Computed values

According to DFT-PBE, Zr2InC MAX phase has a volume of 18.5 Å³ per atom.
According to DFT-r2SCAN, HoB2C2 in P4/mbm has a volume of 10.0 Å³ per atom. Experimentally, it has a volume of 10.09 Å³/atom (diffraction).